When K3TmO3 (space group C2/m) is calculated with HSE06 (remark: 4f levels left out), the calculated band gap is 3.73 eV.

We ran r²SCAN on Mn2FeTaO6 (space group R3) and found that its density is 6.65 g/cm³, its energy above competing phases is 28 meV/atom and its cohesive energy is 5.90 eV/atom.

In the lab, V3O5 (monoclinic, high-temperature, C2/c) shows a Curie-Weiss temperature of -256 K (above the 430 K transition). When V3O5 (space group Cc) (transition: Néel) is calculated with r²SCAN+U fit to orders, the mean-field Néel temperature by the fit to orders is 274 K, the Curie-Weiss temperature by the fit to orders is 120 K, the magnon bandwidth by the fit to orders is 136 meV and the magnon speed by the fit to orders is 3.8 km/s.

When Cu3Sb (phase not stated) is measured, the formation enthalpy is -2.5 kcal/mol (298 K). When D03 Cu3Sb is calculated with r²SCAN+rVV10, the formation energy is 0.20 eV per atom.

In experiments on NaNiO2 (monoclinic Jahn-Teller distorted layered structure, C2/m), the ordered moment is 1 μB (powder, for Ni, neutron diffraction). We ran r²SCAN+U on NaNiO2 (space group C2/c) (remark: the magnetic order is undecided) and found that its largest atomic moment is 1.02 μB, its magnetisation is 0.30 T and its lead of parallel spins over the best other order is 1 meV per magnetic atom.

When NdMg7 (space group P4/mmm) is calculated with PBE (remark: 4f moments left out), the net magnetic moment is 0.00 μB per atom.

When RbAgMnI4 (space group I-4) is calculated with r²SCAN+U, the formation energy is -0.94 eV per atom.

When AcPaO4 (space group R-3m) is calculated with r²SCANh, the formation energy is -3.99 eV per atom.

When WReB8 (space group Pmmm) is calculated with r²SCAN, the net magnetic moment is 0.00 μB per atom.

When RbSbF6 (space group Fm-3m) is calculated with G0W0@r²SCAN, the least direct gap by G0W0 from r2SCAN is 11.45 eV and the excess of the least direct gap over the band gap by G0W0 from r2SCAN is 0.00 eV.

When CuZnTi2O6 (space group Pc) is calculated with r²SCAN+U, the formation energy is -2.43 eV per atom.

When KCaAs (space group F-43m) is calculated with HSE06, the calculated least direct gap is 2.78 eV.

We ran PBE force theorem, mean field on CaMnIrO6 (space group P312) (transition: Néel) and found that its mean-field Néel temperature by the force theorem is 537 K.

We ran r²SCAN with independent particles and HSE06's gap on Na2Li3B5O10 (space group P21/c) (gap: HSE06, wavelength: 589, thickness: 500) and found that its spread of the onset of absorption between polarisations is 0.62 eV, its absorption coefficient at 589 nm is 0.00 per μm, its electronic permittivity by independent particles is 2.44 and its Abbe number is 73.4.

We ran r²SCAN on Cu2ZnPdO4 (space group C2/c) and found that its calculated band gap is 0.41 eV.

We ran r²SCAN+rVV10 on Lu3H2O3F (space group Imm2) and found that its volume is 11.6 Å³ per atom.

We ran r²SCAN+U+rVV10 on Mn2AsCl (space group P-3m1) and found that its density is 4.31 g/cm³.

We ran HSE06 on Ca2Bi (space group I4/mmm) and found that its calculated band gap is 0.47 eV.

We ran r²SCAN on Na3AuS2 (space group Ibam) and found that its formation energy is -1.06 eV per atom.

When MgMn2 (space group P63/mmc) is calculated with r²SCAN, the volume is 16.9 Å³ per atom.

We ran r²SCAN on EuRhGe (space group I41md) and found that its formation energy is -0.76 eV per atom.

We ran r²SCAN on ZrOs2Zn (space group Fm-3m) and found that its density is 14.28 g/cm³, its cohesive energy is 5.86 eV/atom and its states at Fermi level is 1.15 per eV per atom.

We ran r²SCAN on Rb2Ta4O11 (space group P-3m1) and found that its density is 7.20 g/cm³ and its cohesive energy is 6.71 eV/atom.

In the lab, KFe2S3 (Cmcm) shows a density of 3.1 g/cm³ (rasvumite, measured specific gravity). We ran PBE on KFe2S3 (space group Cmcm) and found that its density is 3.01 g/cm³, its energy above competing phases is -15 meV/atom and its cohesive energy is 4.07 eV/atom.